- Ga2Al2Sb3P (Pm): DFT-PBEsol formation energy -0.16 eV/atom
- Ba<sub>5</sub>Se<sub>2</sub>S<sub>2</sub>Te (#8): DFT (LDA) (remark: doubtful: it includes the strain energy of another functional's geometry) formation energy -2.20 eV/atom
- La2Cu2SO3 (R-3m): DFT-PBEsol formation energy -1.80 eV/atom
- L12 Rh<sub>3</sub>V: SevenNet-0 (machine-learned potential) formation energy -0.34 eV/atom
- Sn<sub>2</sub>Pb<sub>2</sub>Se<sub>3</sub>Te (#38): DFT-r2SCAN (remark: doubtful: it includes the strain energy of another functional's geometry) formation energy -0.49 eV/atom
- InZn<sub>7</sub>Ca<sub>2</sub> (#115): DFT (LDA) (remark: doubtful: it includes the strain energy of another functional's geometry) formation energy -0.17 eV/atom
- CsKPdH6 (F-43m): WC formation energy -0.27 eV/atom
- Au<sub>3</sub>MnTi<sub>4</sub> (#123): DFT-HSE06 formation energy -0.24 eV/atom
- VAg<sub>2</sub>BaSe<sub>2</sub>S<sub>2</sub> (#5): SevenNet-l3i5 (machine-learned potential) formation energy -0.84 eV/atom
- RhCaSi (#129): DFT-r2SCAN formation energy -0.89 eV/atom
- Pt4Au3 (R-3m): WC (remark: doubtful: it includes the strain energy of another functional's geometry) formation energy 0.03 eV/atom
- CoAgCs<sub>2</sub>I<sub>6</sub> (#164): rSCAN (remark: doubtful: it includes the strain energy of another functional's geometry) formation energy -0.94 eV/atom
- Nb4Ga2BC (P-31m): BEEF-vdW formation energy -0.54 eV/atom
- In<sub>3</sub>Pd<sub>7</sub> (#12): DFT-HSE06 (remark: doubtful: it includes the strain energy of another functional's geometry) formation energy -0.69 eV/atom
- Pt4S5Te3 (Pm), sheet, 1 layer: rVV10 formation energy -0.31 eV/atom
- magnesium oxide (#186): SevenNet-l3i5 (machine-learned potential) formation energy -2.61 eV/atom [experimental value: MgO (Fm-3m): formation enthalpy -601.7 kJ/mol, or -3.118 eV/atom (298 K, Kubaschewski thermochemical tables)]